compound, symmetry, system, theory, remark, result, experimental value
TaSSe, P63mc, "sheet, 2 layers", vdW-DF-C09, -, cleavage energy 0.55 J/m², -
ordered PbS0.5Se0.5 (110), P4/mmm, 9.0 Å thick film, DFT-r2SCAN, -, ionization potential 4.54 eV, -
spinel ZnIn2O4, Fd-3m, -, DFT-PBEsol, -, volume 12.7 Å³ per atom, -
quartz (SiO2), P3_221, -, PBE0@PBE, -, theoretical smallest direct gap 8.759 eV, "SiO2 (P42/mnm): optical gap 8.75 eV (single crystal, 290 K, optical absorption threshold)"
3R-MoS2, R3m, "freestanding sheet, 2 layers thick", rev-vdW-DF2, doubtful, ionization potential 5.48 eV, "MoS2 (2H monolayer, P63/mmc): ionisation energy 6.02 eV (monolayer, UPS)"
GaAlAsP (010), Cm, 5.9 Å thick film, HSE06@PBE, -, ionization potential 5.79 eV, -
fcc Pt (001), -, 17.6 Å thick film, RPBE, -, work function 5.50 eV, "Pt (Fm-3m): work function 5.64 eV (polycrystal, photoelectric effect)"
CrMnTe2, P-3m1, "(11-20) surface, 8.2 Å film", DFT (LDA), -, work function 4.36 eV, -
rock-salt CaTe (110), Fm-3m, 20.0 Å thick film, DFT-PBEsol, -, mean distance to the nearest neighbour 3.106 Å; distance between the film's outermost nuclei 18.01 Å; shortest distance between two atoms 3.022 Å, -
ThNiIn, P-62m, "Pt substituting for Ni (next to 3 In and 6 Th), 16.7% Pt", DFT-r2SCAN, -, density of states within about 0.4 eV of the Fermi level 0.548 states/eV per atom, -
MgCd2S2Se, P3m1, "P substituting for S (site 4 of 4), 25% P", SCAN, -, theoretical widest gap near the Fermi level 0.833 eV; theoretical gap between filled and empty levels 0.000 eV, -
CoNiSi4, R-3m, "neutral Co vacancy, 24-atom cell, from the pure elements", PET-OMat-S (machine-learned potential), -, defect formation energy 2.97 eV, -
AlBN2 (11-20), P3m1, 4.3 Å thick film, PBE0@PBE, -, theoretical band gap 3.52 eV, -
ordered MoSe1.25S0.75, Cm, "freestanding sheet, 1 monolayer", r2SCAN+D3(BJ), -, mean distance to the nearest neighbour 2.452 Å; height between the outermost atoms 3.413 Å; lattice constant a 6.505 Å; lattice constant b 11.26 Å, -
AgInBi, Imm2, "(010) surface, 6.3 Å film", DFT-PBEsol, -, work function 3.98 eV, -
Zr5C2N3, R-3m, -, DFT-r2SCAN, -, density of states within about 0.4 eV of the Fermi level 0.248 states/eV per atom, -